First-principles data

We ran r2SCAN on WCr₃O₈ (Cmmm) (+1.6% biaxial strain in the (001) plane) and found that its net magnetic moment μ is 0.67 μ_B/atom.

We ran PBE on AuCr₂RuO₄ (C2/m) (remark: not the ground state) and found that its net magnetic moment μ is 0.93 μ_B/atom.

We ran PBEsol on L21 CrCo₂Al (+0.5% biaxial strain in the (111) plane) and found that its net magnetic moment μ is 0.75 μ_B/atom. Measurements on unstrained CrCo2Al (L2_1, Fm-3m) find a saturation moment per atom of 0.375 μB (polycrystal, annealed 1200 K, 24 h).

We ran PBEsol on Pb₂SbVO₆ (Amm2) and found that its net magnetic moment μ is 0.15 μ_B/atom.

When CoRu2 (Fm-3m) (on the lattice of CoCu2) is calculated with PBEsol, the net magnetic moment μ is 0.47 μ_B/atom.

When ZnCo₃C (Pm3̄m) (spins ferromagnetic) is calculated with rSCAN, the net magnetic moment μ is 0.78 μ_B/atom.

We ran PBE on an isolated sheet of HfMoZr₂Te₈ and found that its net magnetic moment μ is 0.09 μ_B/atom.

When SrYCo₄O₇ (C2) is calculated with r2SCAN, the net magnetic moment μ is 0.00 μ_B/atom.

We ran PBE on FePtAuNi (Pmmm) (remark: not the ground state) and found that its net magnetic moment μ is 1.06 μ_B/atom.

We ran PBE on MnNiF₄ (Cmmm) and found that its net magnetic moment μ is 0.50 μ_B/atom.

We ran r2SCAN on K₂MnV₄O₁₃ (I4mm) and found that its net magnetic moment μ is 0.15 μ_B/atom.

When Mn₂IrCo (C2/m) (at 7.5 GPa) is calculated with AM05 (remark: not the ground state), the net magnetic moment μ is 0.00 μ_B/atom.

We ran revTPSS on MnFe₂ (P3̄m1) and found that its net magnetic moment μ is 1.77 μ_B/atom.

When LaCoO₂Te (Pmm2) is calculated with PBE, the net magnetic moment μ is 0.52 μ_B/atom.

When BiMnO3 (R3) is calculated with r2SCAN (remark: not the ground state), the net magnetic moment μ is 0.20 μ_B/atom. As measured, BiMnO3 (monoclinic distorted perovskite, C2/c) has a saturation moment per atom of 0.784 μB (magnetization).

When MnCo2Al (I4/mmm) is calculated with LDA, the net magnetic moment μ is 0.00 μ_B/atom. Experimentally, MnCo2Al (phase not stated) has a saturation moment per atom of 0.99 μB (5 K, SQUID magnetometry).

When NaFeTiO4 (Pnma) is calculated with PBE+U, the net magnetic moment μ is 0.00 μ_B/atom.

We ran PBE on Ti₂MnGaSi₃ (Cmcm) and found that its net magnetic moment μ is 0.23 μ_B/atom.

When ScTiCo4 (F-43m) (on the lattice of ScZrCo4) is calculated with PBEsol, the net magnetic moment μ is 0.41 μ_B/atom.

When Pd3Ni4 (R-3m) (spins ferromagnetic) is calculated with PBE, the net magnetic moment μ is 0.49 μ_B/atom.

When VOF (P21/c) (+1% uniaxial strain along [001]) is calculated with PBEsol, the net magnetic moment μ is 0.67 μ_B/atom.

We ran HSE06 on an isolated sheet of V₂SbPSe₆ and found that its net magnetic moment μ is 0.40 μ_B/atom.

When ferrite (iron) is calculated with PBE, the net magnetic moment μ is 2.20 μ_B/atom. In the lab, Fe (Im-3m) shows a saturation moment per atom of 2.2 μB (bulk).

We ran LDA on Cr2Zr2C3Si (P3m1) and found that its net magnetic moment μ is 0.16 μ_B/atom.